- KScTi$_2$O$_6$ (Amm2): MACE-MPA-0 (machine-learned potential) E$_f$ -3.03 eV per atom
- HfSSe (P3m1), biaxial ε$_∥$ = +0.5%, (0001) plane: B3PW91 calculated minimum direct band gap 2.827 eV
- CuAsF$_4$ (R$\bar{3}$m): TPSS average electron effective mass 1.13 m0
- rocksalt rubidium bromide (Fm$\bar{3}$m), -3% strain applied along the [001] axis: GW (G0W0 from PBE) calculated minimum direct band gap 6.787 eV; vs experimental value: unstrained RbBr (Fm-3m): optical gap 6.6 eV (lowest absorption peak)
- Ca2Bi2Se5 (P-3m1): rev-vdW-DF2 average electron effective mass 0.19 m0
- In4Ga4SSe7 (Pm): r²SCAN+D3(BJ) volume 26.6 Å³ per atom
- CsCl-type cesium bromide: GGA-PBEsol calculated E$_g$ 4.45 eV; vs experimental value: band gap 7.3 eV
- Zn$_2$MnAs$_2$O$_9$ (I4cm): PBE+U E$_f$ -1.62 eV per atom
- Ga$_2$NP (P3m1): PW91 (remark: doubtful: it includes the strain energy of another functional's geometry) E$_f$ -0.19 eV per atom
- Al3BSb2As2 (Pmm2): PBE+D3 E$_f$ -0.03 eV per atom
- NbVO$_5$ (Cm), biaxially strained by -3.6% in the (001) plane, cell otherwise fixed: r²SCAN (remark: doubtful) hole effective mass (harmonic mean over directions) 1.930 m0
- NbSi7C8 (P3m1): GGA-PBEsol volume 10.8 Å³ per atom
- Se$_2$S (C2), biaxial ε$_∥$ = -3%, (001) plane: DFT-LDA calculated E$_g$ 0.35 eV
- ZrTiGe2 (Pmma): GGA-PBEsol N(E) within ~0.4 eV of E$_F$ 0.544 states/eV per atom
- KF (Fm-3m): GW (G0W0 from PBE) calculated minimum direct band gap 9.829 eV; vs experimental value: band gap 10.9 eV
- In2Ga3As5 (Imm2), -1.6% biaxial strain in the (001) plane: GGA-PBE volume 25.5 Å³ per atom
- RuCo (R$\bar{3}$m): PW91 (remark: not the ground state) net magnetic moment μ 0.46 μB/atom
- WS$_3$ (tungsten trisulfide) (Pm$\bar{3}$m), biaxial ε$_∥$ = +2.4%, (111) plane: rev-vdW-DF2 (remark: doubtful) strain energy per atom 10.22 meV per atom
- Ce$_3$TaO$_6$Cl$_3$ (P6$_3$/m), biaxial ε$_∥$ = +2.4%, (0001) plane: PET-OMat-S (machine-learned potential) volume 16.5 Å³ per atom; vs experimental value: unstrained Ce3TaO6Cl3 (P63/m): volume 15.49 Å³/atom (diffraction)
- tellurium-I: PBE+D3(BJ) lattice parameter along the a axis 4.320 Å, lattice parameter c 5.965 Å, mass density 6.594 g cm⁻³, average distance from each atom to its closest neighbor 2.913 Å, minimum first-shell distance around Te 2.913 Å, distance from Te to its farthest first-shell neighbor 2.913 Å; vs experimental value: a = 4.457, c = 5.927 Å (A8 (Se type), hexagonal, 298 K), density 6.235 g/cm³ (hexagonal A8, X-ray)
- PrCr$_9$Cd$_2$ (R$\bar{3}$m): GGA-PBE volume 14.9 Å³ per atom
- LiNbO2 (P63/mmc): PBE+SOC volume 9.7 Å³ per atom; vs experimental value: volume 9.66 Å³/atom (diffraction)
- W$_4$MoN$_5$ (Cm), at p = 12 GPa: r²SCAN distance from W to its farthest first-shell neighbor 2.187 Å, (V − V$_0$)/V$_0$ -2.903 %
- NbTaAl$_6$ (C2/m), biaxial ε$_∥$ = -2%, (001) plane: GGA-PBEsol calculated E$_g$ 0.00 eV
- TiPtTe$_4$ (P2/m): GGA-PBEsol N(E) within ~0.2 eV of E$_F$ 0.600 states/eV per atom, highest spin magnetic moment among all atomic sites 0.001 μB
- ZrI$_4$ (zirconium tetraiodide) (P$\bar{4}$3m), biaxial ε$_∥$ = +1%, (001) plane: rev-vdW-DF2 volume 47.0 Å³ per atom
- ScAlN2 (P4/mmm), +1.6% biaxial strain in the (110) plane: GGA-PBEsol ε$_⊥$ (normal to the (110) plane) -0.934 %
- InI (indium(I) iodide) (Cmcm): DFT-LDA volume 33.6 Å³ per atom; vs experimental value: volume 37.20 Å³/atom (diffraction)
- Pb3ZrTi2O9 (P4mm): GGA-PBEsol E$_f$ -2.41 eV per atom
- gallium-I, biaxial ε$_∥$ = -2.4%, (001) plane: SevenNet-0 (machine-learned potential) (remark: doubtful: it relaxed to a cell whose proportions differ from the given one's by over 8%) lowest q = 0 optical phonon frequency ν$_{opt}$ (minus sign if imaginary) 61.33 cm^-1
- GeSSe, 2D sheet: GGA-PBE electron affinity 5.68 eV
- hexagonal boron nitride, +2.25% [11$\bar{2}$0]/[1$\bar{1}$00] shear strain: HSE06@PBE calculated minimum direct band gap 4.831 eV; vs experimental value: BN (hexagonal (layered), P63/mmc): smallest direct gap 6.42 eV (film, 300 K, photocurrent excitation spectroscopy)